Ag₃AuLa₃ (space group Imm2, #44), (010) face, 9.4 Å slab by r2SCAN meta-GGA -> electron work function 3.24 eV
L10 CoPt (space group P4/mmm) by r2SCAN+SOC -> DOS within ~0.4 eV of EF 0.851 states/eV per atom, maximum atom-resolved spin moment 2.099 μB, max. abs. orbital moment on a single atom 0.101 μB; vs experimental value: ordered moment = 1.7 μB (for Co, on a powder)
ZnSnBi2 (space group I-42d) by PET-OMat-S (machine-learned potential) -> minimum optical phonon frequency ω_min at the Γ point (imaginary modes negative) 33.78 cm⁻¹
NbPd, (101) film, about 9 Å thick ({111} on the underlying cubic axes) by HSE06 hybrid DFT -> DOS within ~0.2 eV of EF 0.633 states/eV per atom
Zr₄C₂SbS (space group P-6m2, #187) by r2SCAN meta-GGA -> a-axis length 3.438 angstrom, lattice constant c 13.11 angstrom
Cs3GeF7 (space group P4/mbm) by HSE06 hybrid DFT -> calculated maximum gap around the Fermi energy 6.875 eV, calculated energy of the lowest unoccupied state relative to the highest occupied state 6.875 eV
ScBaAs (space group P4/nmm, #129), Sb(As), on 1 of 8 sublattice sites by GGA-PBEsol -> DOS within ~0.4 eV of EF 1.095 states/eV per atom
In₃La₉C₂ (space group P-3m1, #164), neutral Inᵢ, 28-atom supercell, referenced to the pure elements by GGA-PBEsol -> E_f 1.24 eV
ScLaP₂ (space group R-3m, #166) by OFR2 (remark: doubtful: it includes the strain energy of another functional's geometry) -> formation enthalpy -1.61 eV/atom
AlRu₂Nb (space group Fm-3m, #225) by HSE06 hybrid DFT -> DOS within ~0.4 eV of EF 0.024 states/eV per atom
PbMgSSe (space group P-6m2, #187), (11-20) face, 9.9 Å slab by MS2 -> CBM depth below vacuum 4.00 eV
V₂Al₂O₇ (space group C2/c, #15) by r2SCAN meta-GGA -> calculated band-gap energy 0.56 eV
WFeO₄Cl (space group P4/nmm, #129), nanosheet, 1L nanosheet by r2SCAN+rVV10+SOC (remark: not the ground state) -> net magnetic moment μ 0.71 μ_B/atom
BiMnCuSe₃ (space group P2₁/m, #11), (010) face, 7.8 Å slab by HISS (remark: not the ground state) -> CBM depth below vacuum 4.05 eV
Zr6NO2 (space group Pnnm), neutral N interstitial, 36-atom cell, from the pure elements by DFT-LDA (remark: doubtful: it includes the strain energy of another functional's geometry) -> E_f -4.22 eV
SrCu2As2 (space group P4/nmm) by r2SCAN meta-GGA -> a-axis length 4.308 angstrom, lattice constant c 10.03 angstrom, crystal density 6.502 g/cm^3, avg. NN distance rNN 2.633 angstrom, shortest nearest-neighbor distance 2.445 angstrom